We ran r2SCAN on ordered In0.2Ga0.2Al0.6P (space group Imm2, No. 44) (+1.2% biaxial strain parallel to (010)) and found that its theoretical smallest valence-to-conduction band gap at the same k-point is 1.663 eV. When SrV4O7 (space group C2/c, No. 15) is calculated with r2SCAN, the total magnetic moment per atom is 0.7 μB per atom. We ran PBEsol on Sc4Y3N7 (space group Cm, No. 8) and found that its ΔHf is -1.9 eV per atom. We ran PBEsol on BaSrF4 (space group P4/nmm) and found that its elastic constant C44 is 28.17 GPa, its ν (Hill average) is 0.310, its longitudinal sound velocity vl (polycrystalline) is 4.739 km/s, its vt (polycrystal) is 2.486 km/s and its elastic Debye temperature θD is 318.5 K. When KI (space group P6_3/mmc, No. 194) (under 1 GPa) is calculated with PET-MAD-S 1.6 (machine-learned potential), the elastic constant C44 is 12.99 GPa. When Hg4PbSiP4 (space group Amm2, No. 38) is calculated with r2SCAN (remark: doubtful: the cell's symmetry or starting geometry may have kept it from a lower structure), the density of electronic states g(E) within roughly 0.2 eV on either side of the Fermi level is 0.287 states/eV per atom. When Cu2AuSn (space group Fm-3m, No. 225) is calculated with PBEsol, the ΔHf is 0.0 eV per atom. We ran LDA+SOC on B2 RuTi (space group Pm-3m, No. 221) and found that its density of electronic states g(E) within roughly 0.2 eV on either side of the Fermi level is 0.262 states/eV per atom and its mean Fermi speed is 7.094 10⁵ m/s. When WO3 (P21/c) at ambient pressure is measured, the band gap is 2.75 eV. When WO3 (space group P-42_1m, No. 113) (under 8 GPa) is calculated with PBE, the theoretical electronic band gap is 1.0 eV. We ran r2SCAN on SnHfO4 (space group Cmmm, No. 65) (remark: doubtful: two programs disagree under PBEsol; without LO-TO splitting) and found that its highest Γ-point phonon frequency is 785 cm^-1. Measurements on Si0.5Ge0.5 (alloy, amorphous) find an optical gap of 1.43 eV (film, hydrogenated a-Si,Ge:H, about 50 at.% Ge, magnetron sputtered, Tauc plot). We ran GW (G0W0@PBE) on ordered Si0.5Ge0.5 (space group Pmma, No. 51) (uniaxial [001] strain of -2.4%, laterally clamped) and found that its theoretical electronic band gap is 0.8 eV. When unstrained VNi3 (I4/mmm) is measured, the volume is 11.31 Å³/atom (diffraction). We ran PBEsol on D022 VNi3 (space group I4/mmm, No. 139) (-0.5% uniaxial deformation along [001]) and found that its cell volume per atom is 11 Å3/atom.